DFT results

Compound & Symmetry & System & Method & Remark & Result & lab value \\
\hline
Zn2SSe & P-4m2 & at 4.5 GPa & HSE & - & volume strain ε_V -5.649 % & - \\
monoclinic Ga5 In1 S1 Se5 & Cm & P = 3 GPa & r²SCAN+D3(BJ) & without LO-TO splitting & highest Γ-point phonon frequency 346 cm⁻¹ & - \\
monoclinic Cd1 Ge1 Na2 Se2 Te2 & C2 & - & AM05 & doubtful: it includes the strain energy of another functional's geometry & formation enthalpy -0.53 eV atom⁻¹ & - \\
chalcopyrite AgAlS2 & - & - & DD-RSH-CAM & - & theoretical VBM–CBM gap 3.69 eV & band gap = 3.13 eV (chalcopyrite) \\
C15 NbCo2 & Fd-3m & +2% biaxial strain in the (001) plane & r²SCAN & - & theoretical density 9.213 g/cm3; nearest-neighbor distance averaged over all atoms 2.488 angstrom; smallest first-neighbour distance of niobium 2.738 angstrom; first-shell Nb bond distance (max.) 2.912 angstrom; ε_⊥ (normal to the (001) plane) -1.751 % & - \\
tetragonal Hf1 O8 Pb1 Zr2 & I-42m & P = 10 GPa & GGA-PBEsol & - & theoretical smallest valence-to-conduction band gap at the same k-point 2.325 eV & - \\
orthorhombic C1 N1 Ru1 W1 & Pmn21 & - & PET-OMAD-S (machine-learned potential) & - & volume 10.2 Å³/atom & - \\
cubic Rh2 Sc1 Zr1 & Fm-3m & - & GGA-PBEsol & - & min. optical phonon freq. at Γ (imag. as negative) 124.0 cm⁻¹ & - \\
CsRb2Br3 & P-3m1 & - & PET-MAD-S 1.6 (machine-learned potential) & - & formation enthalpy -2.11 eV atom⁻¹ & - \\
hexagonal Al2 Pt4 Sc1 Y1 & P-6m2 & - & r²SCAN & - & volume 17.8 Å³/atom & - \\
tetragonal K1 Po1 Rb1 & I-4m2 & - & DD-r²SCANH+SOC & - & theoretical VBM–CBM gap 2.58 eV & - \\
cubic Be1 O1 & Pm-3n & - & HSE & - & theoretical smallest valence-to-conduction band gap at the same k-point 7.015 eV & Be1 O1 (wurtzite, P63mc): band gap = 10.59 eV \\
rhombohedral Ge1 La2 Rh3 & R-3m & - & GGA-PBEsol & without LO-TO splitting & highest Γ-point phonon frequency 260 cm⁻¹ & - \\
half-Heusler LiZnAs & - & under uniaxial strain of +1% in the [110] direction & GGA-PBEsol & - & E(ε) − E(0) 0.400 meV per atom; uniaxial stress σ (positive in tension) 1.076 GPa & - \\
sphalerite-type CdTe & - & under uniaxial strain of +1.5% in the [110] direction & Stillinger-Weber (force field) & - & E(ε) − E(0) 1.261 meV per atom; uniaxial stress σ (positive in tension) 0.798 GPa & - \\
tetragonal Mo2 Nb1 W1 & P4/mmm & - & PET-MAD-S 1.6 (machine-learned potential) & - & volume 16.3 Å³/atom & - \\
Rh2CuSi & P4/mmm & - & vdW-DF3-opt1 & - & N(E) within ~0.2 eV of E_F 0.409 states/eV per atom; average Fermi velocity 4.590 10⁵ m/s & - \\
trigonal Al3 As2 P1 & P3m1 & - & GFN1-xTB (tight binding) & - & elastic stiffness c44 26.47 GPa; Voigt-Reuss-Hill Poisson ratio ν_VRH 0.303; empirical-model Hv 4.690 GPa; longitudinal wave velocity of the polycrystalline aggregate 5.710 km/s; speed of sound (shear waves, polycrystal) 3.037 km/s; Debye temperature from elastic constants 363.2 K & - \\
TiRhSn & P63/mmc & - & PET-OMAD-S (machine-learned potential) & - & elastic stiffness c44 18.34 GPa; Voigt-Reuss-Hill Poisson ratio ν_VRH 0.383; longitudinal wave velocity of the polycrystalline aggregate 4.837 km/s; speed of sound (shear waves, polycrystal) 2.109 km/s; Debye temperature from elastic constants 279.3 K & - \\
tetragonal Al3 Ga1 P2 Sb2 & P-4m2 & - & WC & - & m_e* 0.39 mₑ & - \\
2H-MoTe2 & P63/mmc & P = 3 GPa & HSE03 & - & theoretical VBM–CBM gap 0.82 eV & MoTe2 (2H (alpha), P63/mmc) at ambient pressure: band gap = 0.96 eV (77 K, scanning tunneling spectroscopy) \\
rhombohedral Al4 Ga3 N7 & R3m & - & PET-MAD-S 1.6+D3(BJ) (machine-learned potential) & - & elastic stiffness c44 106.5 GPa; Voigt-Reuss-Hill Poisson ratio ν_VRH 0.241; empirical-model Hv 18.59 GPa; longitudinal wave velocity of the polycrystalline aggregate 8.877 km/s; speed of sound (shear waves, polycrystal) 5.183 km/s; Debye temperature from elastic constants 775.6 K & - \\
trigonal O6 Se1 Sr1 Zr1 & P312 & - & MACE-MPA-0 (machine-learned potential) & - & bulk modulus B_0 86 GPa & - \\
rhombohedral Al2 As5 B1 Ga2 & R3m & under biaxial strain of +1.5% in the (10-10) plane, other dimensions fixed & PET-OMat-S+D3(BJ) (machine-learned potential) & without LO-TO splitting & highest Γ-point phonon frequency 617 cm⁻¹ & - \\
hexagonal CrSi2 & - & P = 10 GPa & PBEsol+DMFT & - & theoretical VBM–CBM gap 0.30 eV & CrSi2 (P6222) at ambient pressure: band gap = 0.3 eV (300 K) \\
rhombohedral Se2 V1 & R3m & P = 1 GPa & HSE06+D3(BJ) & - & maximum spin magnetic moment on a single atom 1.154 μ_B & - \\
KAgZn3O4 & Cm & +2.4% biaxial strain in the (010) plane, other dimensions held & GGA-PBEsol & - & E(ε) − E(0) 9.125 meV per atom; average in-plane normal stress (+ tensile, − compressive) 4.234 GPa & - \\
orthorhombic Fe1 Ga6 Ru1 & Pmn21 & - & r²SCAN+rVV10 & - & volume 16.4 Å³/atom & - \\
Sc3P2Se & Immm & on the lattice of Sc3As2Se & AM05 & - & theoretical VBM–CBM gap 0.00 eV & - \\
monoclinic C4 Hf1 Mo1 Ti2 & P2/m & - & LAK & doubtful: it includes the strain energy of another functional's geometry & formation enthalpy -0.71 eV atom⁻¹ & - \\
monoclinic Al1 In1 O6 Y2 & Cm & (100) biaxial strain, ε = -3% & r²SCAN & - & volume 12.4 Å³/atom & - \\
ringwoodite (Mg2SiO4) & - & under uniaxial strain of -1.5% in the [111] direction & GGA-PBEsol & - & E(ε) − E(0) 2.215 meV per atom; uniaxial stress σ (positive in tension) -4.714 GPa & - \\